compound; space group; system; experiment; functional; V/N [Å3/atom]
Pt; Fm-3m; +2% uniaxial strain along [001]; unstrained Pt (Fm-3m): volume = 15.09 Å³/atom (diffraction); WC; 15.2
hafnium thorium chloride HfThCl8; #119; -; -; r2SCAN; 25.3
scandium indium nitride Sc2InN3; #164; -; -; r2SCAN; 11.9
SnSi4Ge2C; #8; under biaxial strain of -1.5% in the (001) plane; -; GFN1-xTB (tight binding); 19.8
sodium silver aluminum sulfide NaAgAl2S4; #82; under biaxial strain of -1% in the (001) plane; -; CHGNet 0.3.0 (machine-learned potential); 22.3
FeNiF6; R-3; -; -; PBEsol; 11.7
ordered Sc0.75In0.25N; #123; +0.5% [001] uniaxial strain; -; PBEsol; 11.6
zirconium dioxide (ZrO2); #12; -; ZrO2 (P21/c): volume = 11.73 Å³/atom (298 K, diffraction); vdW-DF-cx; 14.8
MgScNO; P4/mmm; at 3 GPa; -; WC; 10.3
V2Sn intermetallic; #139; under biaxial strain of +2% in the (100) plane; -; HSE06; 15.7
Zr2AuAg; Cmmm; -; -; r2SCAN; 19.5
gallium(II) sulfide (GaS); #194; -; -; r²SCAN+D3(BJ); 17.7